DFT results

| Crystal | Space group | Case | measured | Functional | Calculated band gap [eV] |
|---|---|---|---|---|---|
| BiCs₄AsO₅ | Cm, monoclinic | - | - | HSE06 | 3.69 |
| MgZn4S3Se2 | R3m | - | - | CAM-B3LYP | 5.18 |
| periclase (MgO) | - | - | band gap 7.8 eV | rev-vdW-DF2 | 4.76 |
| WMo₂S₆ (tungsten molybdenum sulfide) | - | sheet | - | HSE06 | 2.13 |